DFT results

formula; symmetry; theory; remark; result; measured
MoMn3Si2C2; P3m1; DFT-r2SCAN; -; "largest atomic moment 2.10 μB; magnetisation 0.00 T; size of the spin polarisation at Fermi level 0.00 %; lead of parallel spins over the best other order -27 meV per magnetic atom"; -
NiIr2O5 (nickel iridium oxide); C2/m; r²SCAN+U; the magnetic order is undecided; "largest atomic moment 1.65 μB; magnetisation 0.05 T; size of the spin polarisation at Fermi level 2 %; lead of parallel spins over the best other order -88 meV per magnetic atom"; -
ZnCo2HfO6 (zinc cobalt hafnium oxide); C2/m; r²SCAN+U; -; "largest atomic moment 2.73 μB; magnetisation 0.00 T; lead of parallel spins over the best other order -143 meV per magnetic atom"; -
MgSn2VO6 (magnesium tin vanadium oxide); P-1; r²SCAN+U; -; "largest atomic moment 1.54 μB; magnetisation 0.00 T; lead of parallel spins over the best other order -9 meV per magnetic atom"; -
PbNi2HfO6 (lead nickel hafnium oxide); R3; r²SCAN+U; -; "largest atomic moment 1.68 μB; magnetisation 0.00 T; lead of parallel spins over the best other order -26 meV per magnetic atom"; -
ordered FeGe0.5Si0.5; P21; DFT-r2SCAN; -; "largest atomic moment 1.80 μB; magnetisation 0.00 T; size of the spin polarisation at Fermi level 0.00 %; lead of parallel spins over the best other order -27 meV per magnetic atom"; FeGe0.5Si0.5 (alloy, cubic FeSi type, P213): saturation moment per atom 0.1 μB (polycrystal, 5 K, spontaneous moment, SQUID magnetometry)
SrCuAsF7; P-1; DFT-r2SCAN; -; "largest atomic moment 0.74 μB; magnetisation 0.00 T; lead of parallel spins over the best other order -1 meV per magnetic atom"; -
CrFeGe; P4/nmm; DFT-r2SCAN; -; "largest atomic moment 3.24 μB; magnetisation 0.00 T; size of the spin polarisation at Fermi level 0.00 %; lead of parallel spins over the best other order -62 meV per magnetic atom"; -
Cr2IrSe5 (chromium iridium selenide); Pnma; r²SCAN+rVV10; -; "largest atomic moment 2.88 μB; magnetisation 0.00 T; lead of parallel spins over the best other order -15 meV per magnetic atom"; -
2H-vanadium(IV) sulfide; P63/mmc; r²SCAN+rVV10; -; "largest atomic moment 0.91 μB; magnetisation 0.00 T; lead of parallel spins over the best other order -2 meV per magnetic atom"; -
BaV2S5 (barium vanadium sulfide); Pmmn; r²SCAN+rVV10; -; "largest atomic moment 0.92 μB; magnetisation 0.00 T; lead of parallel spins over the best other order -31 meV per magnetic atom"; -
Co2O(PO4); C2/c; r²SCAN+U; -; "largest atomic moment 2.93 μB; magnetisation 0.00 T; lead of parallel spins over the best other order -116 meV per magnetic atom"; -
Bi2MnHfS6 (bismuth manganese hafnium sulfide); Pbcn; r²SCAN+rVV10; -; "largest atomic moment 4.23 μB; magnetisation 0.00 T; lead of parallel spins over the best other order -12 meV per magnetic atom"; -
AgGaSiO5; C2/c; DFT-r2SCAN; -; "largest atomic moment 0.43 μB; magnetisation 0.00 T; lead of parallel spins over the best other order -59 meV per magnetic atom"; -
Fe2AlB2 (iron aluminum boride); I41/amd; DFT-r2SCAN; -; "largest atomic moment 1.57 μB; magnetisation 0.77 T; size of the spin polarisation at Fermi level 100 %; lead of parallel spins over the best other order 69 meV per magnetic atom"; "Fe2AlB2 (Cmmm): ordered moment 1.22 μB (for Fe, 5 K, SQUID saturation magnetization per Fe atom); FeAl0.5B (alloy, Cmmm): saturation moment per atom 0.488 μB (5 K, SQUID saturation magnetization)"
CuHf2O5 (copper hafnium oxide); P-1; DFT-r2SCAN; -; "largest atomic moment 0.61 μB; magnetisation 0.00 T; lead of parallel spins over the best other order -59 meV per magnetic atom"; -